Calculated properties

| Formula | Symmetry | System | Method | Result | measured |
|---|---|---|---|---|---|
| triclinic Na2SiTe3 | P-1, #2 | - | G₀W₀@r²SCAN (with r²SCAN's spin-orbit coupling added) | computed direct bandgap Eg,dir (G0W0 with SOC) 2.26 eV; lowest direct bandgap relative to the fundamental bandgap (one-shot GW with spin-orbit interaction) 0.14 eV | - |
| rhombohedral strontium tin tungsten oxide Sr4SnW2O12 | R-3, #148 | - | r2SCAN meta-GGA | volume per atom 13.0 Å^3/atom | - |
| orthorhombic Cd(NO3)Br | Pna21, #33 | - | r²SCAN+rVV10 | volume per atom 16.8 Å^3/atom | - |
| monoclinic silver oxide Ag3O4 | P21/c, #14 | - | r2SCAN meta-GGA | formation energy -0.09 eV per atom | - |
| AgAuBr4 | I4/mcm | - | HSE06 hybrid DFT | computed band-gap energy 1.38 eV | - |
| tetragonal cesium aluminum hydride Cs2AlH5 | I4mm, #107 | - | HSE06 hybrid DFT | computed band-gap energy 2.78 eV | - |
| orthorhombic intermetallic BaIrPb2 | Cmcm, #63 | - | a learned potential, which relaxed it where DFT didn't | MLIP-optimized volume 26.87 Å^3/atom; formation energy from geometry optimization with a machine learning interatomic potential alone -0.329 eV per atom; E_hull (ML potential only, no DFT relaxation) 108 meV atom⁻¹ | - |
| orthorhombic PtGe | - | - | r2SCAN meta-GGA | width of the photon-energy range with indefinite permittivity 0.00 eV; chroma √(a*² + b*²) 4; CIELAB lightness 76; redness (a*) -1; b* -4; smallest principal value of ħω_p 4.27 eV | - |
| trigonal BiSI | P3m1, #156 | - | HSE06 hybrid DFT | computed band-gap energy 2.46 eV | BiSI (Pnma): band gap 1.63 eV (band-edge photoluminescence peak at room temperature) |
| LiMgBO3 | P63/m | - | r2SCAN meta-GGA | magnetization M 0.00 μB/atom | - |
| monoclinic Sr2Sb2O2Se3 | C2/c, #15 | - | r²SCAN+rVV10 | formation energy -1.71 eV per atom | - |
| Cu3Sb | Cmcm | - | DFT (PBEsol) | formation energy 0.01 eV per atom | Cu3Sb (phase not stated): formation enthalpy -2.5 kcal/mol, or -0.0271 eV/atom (298 K) |
| Ag2ZnTeI2 | P3m1 | - | r2SCAN meta-GGA | ε_elec from r2SCAN 5.83 | - |
| HfTe3 | P21/m | wavelength: 633, thickness: 10 | r²SCAN, for the best-conducting or the mean polarisation | lowest plasmon energy (best-conducting or mean polarization) 17.71 eV | - |
| rhombohedral aluminum vanadium oxide Al3VO7 | R3, #146 | - | r2SCAN meta-GGA | volume per atom 10.5 Å^3/atom | - |
| tetragonal palladium silver phosphide Pd5AgP | P4/mmm, #123 | - | r2SCAN meta-GGA | formation energy -0.33 eV per atom | - |
| monoclinic ordered Rb0.5K0.5IBr2 | P2/m, #10 | - | HSE06 hybrid DFT | computed direct gap Eg^dir 2.72 eV; computed fundamental gap including spin–orbit effects 2.51 eV | - |
| cubic intermetallic CaLaTl2 | Fm-3m, #225 | - | DFT (PBE) | mass density 7.90 g/cm^3; formation energy with respect to competing phases -6 meV atom⁻¹; cohesive energy (E_coh) 2.98 eV per atom; DOS at EF 0.90 per eV per atom | - |
| Rb2CuHCl6 | I4/mmm | - | r²SCAN+rVV10 | volume per atom 24.1 Å^3/atom | - |
| tetragonal titanium niobium oxide Ti2NbO4 | I4/mmm, #139 | - | DFT (PBEsol) | volume per atom 10.1 Å^3/atom | - |
| hexagonal KCa(CO3)F | P-6m2, #187 | - | r2SCAN meta-GGA | volume per atom 14.2 Å^3/atom | volume 14.32 Å³/atom (293 K, diffraction) |
| orthorhombic cesium thallium iodide CsTlI3 | Cmcm, #63 | - | r²SCAN+rVV10, from the optical spectrum | intraband plasma energy ħω_p 1.90 eV | - |
| tetragonal BaGe2As2 | P42mc, #105 | - | r²SCAN+rVV10 | formation energy -0.63 eV per atom | - |
| tetragonal manganese aluminum hydride Mn2AlH | I-4m2, #119 | - | r2SCAN meta-GGA | maximum on-site magnetic moment 2.68 μ_B; magnetization 0.00 T; magnitude of the spin polarisation of the Fermi-level density of states 0.0 %; lowest energy among non-FM spin configurations, referenced to FM -28 meV per magnetic atom | - |